According to PBE+U, MgMnO6Zr2 [R3] has an E_f of -3.3 eV/atom.

At the PBE level, As3SbSeTe5 [Cm] shows an E_f of 0.0 eV/atom.

According to r2SCAN, Ag2AuIn [P3m1] has an E_f of 0.0 eV/atom.

At the SCAN level, CuPt-ordered AlInP2 shows an E_f of -0.5 eV/atom.

At the r2SCAN+D3(BJ) level, AuLiSb [P4_222] shows an E_f of -0.2 eV/atom.

At the PET-MAD-S 1.6 (machine-learned potential) level, Hg5S3Se2 [R3m] shows an E_f of -0.2 eV/atom.

At the PBE+D3(BJ) level, Br8PTa [P2/m] shows an E_f of -0.8 eV/atom.

At the PET-OMAD-S (machine-learned potential) level, CdHg3 [P6_3/mmc] shows an E_f of 0.0 eV/atom.

According to rev-vdW-DF2, PtS4Zr [P2/m] has an E_f of -1.0 eV/atom.

At the PBEsol level, NbW [Pm-3m] shows an E_f of 0.0 eV/atom.

At the r2SCAN level, hafnium titanate [Cmmm] shows an E_f of -3.5 eV/atom. When HfTiO4 (orthorhombic alpha-PbO2 type, disordered, Pbcn) is measured, the formation enthalpy is -2034 kJ/mol (powder, 298 K, oxide-melt solution calorimetry with tabulated oxide enthalpies).

According to LDA, ZrTaInC [P-6m2] (remark: doubtful: it includes the strain energy of another functional's geometry) has an E_f of -0.6 eV/atom.

According to PBEsol, CdGaLiPt [F-43m] has an E_f of -0.5 eV/atom.

At the SCAN level, CoMnO6Ti2 [R3] (remark: doubtful: it includes the strain energy of another functional's geometry) shows an E_f of -2.7 eV/atom.

At the r2SCAN level, CdHg3S3Te [Pmm2] (remark: doubtful: it includes the strain energy of another functional's geometry) shows an E_f of -0.1 eV/atom.

At the r2SCAN level, AlInGa2O6 [P-3m1] (remark: doubtful: it includes the strain energy of another functional's geometry) shows an E_f of -2.2 eV/atom.

According to PBEsol, NaCl-type cupric oxide (remark: doubtful) has an E_f of -0.4 eV/atom. In experiments on CuO (C2/c), the formation enthalpy is -157 kJ/mol, or -0.814 eV/atom (298 K).

At the PBE level, spinel Lu2MgSe4 shows an E_f of -1.7 eV/atom.

At the PBEsol level, InO3Sc [R3] shows an E_f of -2.6 eV/atom.

According to LDA, Cs4O6SeW [P3] has an E_f of -1.9 eV/atom.

At the MACE-MPA-0 (machine-learned potential) level, GeNi2Si [P2_1] shows an E_f of -0.3 eV/atom.

At the LDA level, CsNa2CuSe2 [P4mm] shows an E_f of -0.5 eV/atom.

According to LDA, BaCaO6Ti2 [Fm-3m] has an E_f of -3.5 eV/atom.

According to r2SCAN+rVV10, ZrTiCo2As2 [P-4m2] has an E_f of -0.9 eV/atom.